DFT results

With HSE06+D3, we obtain for HfTiSnS6 (R3) a lattice parameter a of 6.172 angstrom, a c lattice constant of 18.03 angstrom, a volumetric mass density of 4.501 g/cm³ and an average nearest-neighbor distance of 2.460 angstrom.
Calculations on CoMg2Ca (Cmcm, no. 63) with PBEsol yield a N(E) within ~0.2 eV of EF of 0.667 states/eV per atom.
With LDA, we obtain for WTiS2Se2 (P-3m1, no. 164) (+0.5% biaxial strain parallel to (0001)) a N(E) within ~0.4 eV of EF of 0.302 states/eV per atom.
Calculations on SnKCs2OF5 (I4mm, no. 107) (-0.8% uniaxial deformation along [110]) with r2SCAN yield an E_strained − E_unstrained of 0.380 meV/atom and a σ_uniaxial (tensile > 0) of -0.548 GPa.
With HSE06@PBE, we obtain for a nanosheet of HfSSe a calculated smallest valence-to-conduction band gap at the same k-point of 2.646 eV.
Calculations on Zn3Mn2Hf (P4/mmm, no. 123) with PBEsol yield a N(E) within ~0.4 eV of EF of 0.657 states/eV per atom and a highest spin magnetic moment among all atomic sites of 3.268 Bohr magnetons.
With PBEsol, we obtain for IrCo2Si2 (P3m1, no. 156) an enthalpy of formation of -0.15 eV per atom.
Calculations on AlGa3Zn2O8 (R-3m, no. 166) with mBJ yield an effective mass of electrons of 0.36 mₑ.
In experiments on In3PAs2 (alloy, F-43m), the band gap is 0.7 eV (0 K, transmission edge and photoluminescence). Calculations on In3PAs2 (I-4m2) with GW (G0W0@r²SCAN) yield a calculated smallest valence-to-conduction band gap at the same k-point of 0.625 eV.
With r²SCAN+D3(BJ)-ATM, we obtain for WNb2MoSe8 (Pmm2, no. 25) an enthalpy of formation of -0.83 eV per atom.
Calculations on C10H10Br2N2Pd (C2/m) with rVV10 (remark: doubtful) yield an effective mass of electrons of 1.32 mₑ.
Calculations on ReMoTe4 (P-6m2, no. 187) with PBEsol+DMFT yield a largest lasting magnetic moment of any d shell in the paramagnetic regime of 0.115 Bohr magnetons, an instantaneous d-shell moment (maximum over sites) of 1.800 Bohr magnetons and a quasiparticle mass renormalisation of 1.021.
With r2SCAN, we obtain for Sn4SrBaO6 (Amm2, no. 38) an effective mass of electrons of 0.21 mₑ.
With PET-MAD-S 1.6 (machine-learned potential), we obtain for Ga5P2AsSb2 (I-4m2, no. 119) an atomic volume of 24.0 A^3/atom.
Calculations on AlAuZn2 (P4/mmm, no. 123) (in the unit cell of Ag2AuAl) with LDA yield a calculated band gap of 0.00 eV.
Measurements on MgY (Pm-3m) find a volume of 27.20 Å³/atom (diffraction). With HSE06, we obtain for B2 MgY (Pm-3m) an atomic volume of 27.7 A^3/atom.